Simulation summary

Within LDA, orthorhombic GaLi<sub>2</sub> [Cmcm] (+1% uniaxial deformation along [010]) is found to have a D(E) averaged from about 0.2 eV below to about 0.2 eV above E<sub>F</sub> of 0.232 states/eV per atom, a strain-induced change in total energy of 0.218 meV/atom and a tension-positive uniaxial stress of 0.482 GPa. Within PBEsol, orthorhombic iron monoboride [Cmcm] (+1.2% equibiaxial strain in (001)) is found to have a D(E) averaged from about 0.2 eV below to about 0.2 eV above E<sub>F</sub> of 0.786 states/eV per atom, a mean carrier speed at the Fermi energy of 2.652 10⁵ m/s, a degree of spin polarisation around E<sub>F</sub> of -48.43 %, a maximum local spin moment of 1.263 Bohr magnetons, a strain-induced change in total energy of 2.461 meV/atom and a direction-averaged in-plane stress σ<sub>ip</sub> (positive for tension) of 4.023 GPa. Experiment gives unstrained FeB (Pnma) an ordered moment of 1.1 μB (for Fe, 4 K, magnetisation). Within r2SCAN, Mo2RuNi [I4/mmm] is found to have a D(E) averaged from about 0.2 eV below to about 0.2 eV above E<sub>F</sub> of 0.508 states/eV per atom, a mean carrier speed at the Fermi energy of 6.524 10⁵ m/s, a direction-averaged Drude plasma frequency of 6.837 eV, an unscreened plasma energy in the basal plane of 7.219 eV, an unscreened plasma frequency along c of 6.001 eV and a directionally averaged resistivity–mean free path product of 7.795 10⁻¹⁶ Ω m². Within LDA+SOC, tetragonal AgVZr [P4/nmm] is found to have a D(E) averaged from about 0.2 eV below to about 0.2 eV above E<sub>F</sub> of 0.839 states/eV per atom. Within optB86b-vdW, β-MoB2 [R-3m] (at 2.5 GPa) is found to have a D(E) averaged from about 0.2 eV below to about 0.2 eV above E<sub>F</sub> of 0.314 states/eV per atom. tetragonal RuNb<sub>3</sub> [P4/mmm] was studied in HSE06, where its D(E) averaged from about 0.2 eV below to about 0.2 eV above E<sub>F</sub> equals 0.405 states/eV per atom and its mean carrier speed at the Fermi energy equals 6.368 10⁵ m/s. Within r2SCAN, tetragonal CrTi<sub>4</sub> [I4/m] (+1.5% equibiaxial strain in (001)) is found to have a D(E) averaged from about 0.2 eV below to about 0.2 eV above E<sub>F</sub> of 1.278 states/eV per atom, a strain-induced change in total energy of 4.643 meV/atom and a direction-averaged in-plane stress σ<sub>ip</sub> (positive for tension) of 3.028 GPa. Within LDA, CrSi2-type tantalum digermanide is found to have a D(E) averaged from about 0.2 eV below to about 0.2 eV above E<sub>F</sub> of 0.368 states/eV per atom.